Formula; Space group; lab value; Functional; Result
NbWHSe4; P-6m2; -; HSE06; computed smallest direct band-gap energy E_g,dir 1.77 eV
AgSbBr4; P2/c; -; HSE06; computed smallest direct band-gap energy E_g,dir 2.92 eV
AgCu2TaS4; P-42m; -; HSE06; computed smallest direct band-gap energy E_g,dir 3.36 eV
AgCuI2; P-4m2; -; HSE06; computed smallest direct band-gap energy E_g,dir 2.40 eV
SnI2·2H2O; I-4m2; -; HSE06; computed smallest direct band-gap energy E_g,dir 1.49 eV
BaGa2Cl4; P4/mmm; -; HSE06; computed smallest direct band-gap energy E_g,dir 2.59 eV
NaLi2VO4; I-42m; -; HSE06; computed smallest direct band-gap energy E_g,dir 5.50 eV
CsCuSe; Cmcm; -; HSE06; "computed smallest direct band-gap energy E_g,dir 2.52 eV; mass density 3.51 g/cm3"
TlGe2IBr4; I4/mcm; -; HSE06; computed smallest direct band-gap energy E_g,dir 2.27 eV
Li2HgSnTe4; I-4; -; HSE06; computed smallest direct band-gap energy E_g,dir 1.78 eV
Hf2N2Se; Immm; -; HSE06; computed smallest direct band-gap energy E_g,dir 2.94 eV
NbOBr2 (niobium oxide dibromide); C2; -; HSE06; computed smallest direct band-gap energy E_g,dir 1.95 eV
Cd3AsBr3; Pm; -; HSE06; computed smallest direct band-gap energy E_g,dir 1.73 eV
Sr2Cd2As3; C2/m; -; HSE06; computed smallest direct band-gap energy E_g,dir 0.84 eV
Cs2NbSbO6; P21/m; -; HSE06; computed smallest direct band-gap energy E_g,dir 4.54 eV
Cd4PI5; Pmm2; -; r²SCAN+rVV10; computed smallest direct band-gap energy E_g,dir 1.88 eV
CsCuS2; Cmcm; -; HSE06; computed smallest direct band-gap energy E_g,dir 1.80 eV
Ag7(PO4)Te2; R3; -; HSE06; "computed smallest direct band-gap energy E_g,dir 1.77 eV; computed SOC-corrected band gap 1.48 eV; mass density 5.79 g/cm3; energy relative to competing phases 106 meV/atom"
AgIrS2; R3m; -; r2SCAN; computed smallest direct band-gap energy E_g,dir 1.00 eV
cubic sodium tetraselenophosphate; I-43m; -; HSE06; computed smallest direct band-gap energy E_g,dir 2.01 eV
CsHgSbSe3; Cmcm; band gap = 1.6 eV (powder, diffuse reflectance); HSE06; computed smallest direct band-gap energy E_g,dir 1.11 eV
Cs2LiTlF6; Fm-3m; -; HSE06; computed smallest direct band-gap energy E_g,dir 5.45 eV
Cs3BSb2; P21/c; -; HSE06; "computed smallest direct band-gap energy E_g,dir 2.07 eV; computed SOC-corrected band gap 1.88 eV"
K5HfTe3Cl3; P21/m; -; r²SCAN+rVV10; computed smallest direct band-gap energy E_g,dir 0.69 eV